PET-OMAD-S (machine-learned potential) predicts that Pt-site Mg (Mg_Pt) in Cr3Si-type Ti3Pt (1 in 8) has a substitution energy of 3.5 eV.

SOGGA predicts that tetragonal Ba2Sr2Bi2S (I4/mmm) has an energy of formation of -1.2 eV per atom.

r2SCAN meta-GGA gives Ba4AlIn3Sn4H4 (P3m1) a hole mass (harmonic mean over directions) of 0.089 m_e and an energy of mixing from BaInSnH and BaAlSnH in the P3m1 structure of 1.047 meV/atom.

v2-sregTM gives neutral Ar in an interstitial position (Ar_i) in hexagonal Nb4InGaC2 (P-6m2) (32-atom cell) a density of states within about 0.4 eV of the Fermi level of 0.410 states/eV per atom.

r2SCAN meta-GGA gives tetragonal Ti2WNi (P4/mmm) a lattice constant a of 3.113 Å and a lattice constant c of 6.066 Å.

In the lab, ZnO2 (Pa-3) shows a band gap of 4.5 eV (nanostructure, optical measurement). HSE06 hybrid DFT predicts that Zn-site Zr (Zr_Zn) in pyrite-type zinc peroxide (1 in 16) has a theoretical widest gap near the Fermi level of 2.493 eV, a theoretical gap between filled and empty levels of 0.948 eV, a net spin moment of the cell of 2 μB and a largest spin moment on one atom of 0.388 μB.

r2SCAN+D3(BJ) gives monoclinic zirconium trisulfide (P2_1/m) a volume of 21 Å³ per atom.

DFT-LDA predicts that tetragonal CaIrSn3 (I4mm) has a density of states within about 0.2 eV of the Fermi level of 0.374 states/eV per atom.